First-principles data

VCoSi (F-43m) by SevenNet-l3i5 (machine-learned potential) -> atomic volume 13.5 Å³/atom [experimental value: VCoSi (Pnma): volume 12.23 Å³/atom (293 K, diffraction)]
Co2Ni7 (P-31m), (11-20) surface, 4.2 Å film by PBEsol -> total magnetic moment per atom 0.95 μB/atom
AuInTe2 (I-42m, no. 121), (001) surface, 13.8 Å thick film by r2SCAN -> theoretical bandgap energy 1.62 eV
TaNbCAs (P63mc, no. 186), Ti_{Ta} defect, 1 out of 8 by MS0 -> electronic density of states near the Fermi level (within about 0.4 eV) 0.312 states/eV per atom
1T-niobium(IV) sulfide by HSE06+D3(BJ) -> electronic density of states near the Fermi level (within about 0.4 eV) 0.400 states/eV per atom
Ti4Pd4Zn (I4/mmm, no. 139), (001) surface, 7.6 Å thick film by LDA -> electronic density of states near the Fermi level (within about 0.2 eV) 1.254 states/eV per atom
Mn4BeSn7 (Imm2, no. 44), pair in the far arrangement by HSE06 (remark: doubtful: it includes the strain energy of another functional's geometry) -> pair association energy (negative favors association) -0.172 eV
TaNbCu3Al3 (P4mm), Co substituting for Cu (next to 2 Al, 6 Cu, 2 Nb and 2 Ta), 1 in 12 by PBEsol -> electronic density of states near the Fermi level (within about 0.4 eV) 0.586 states/eV per atom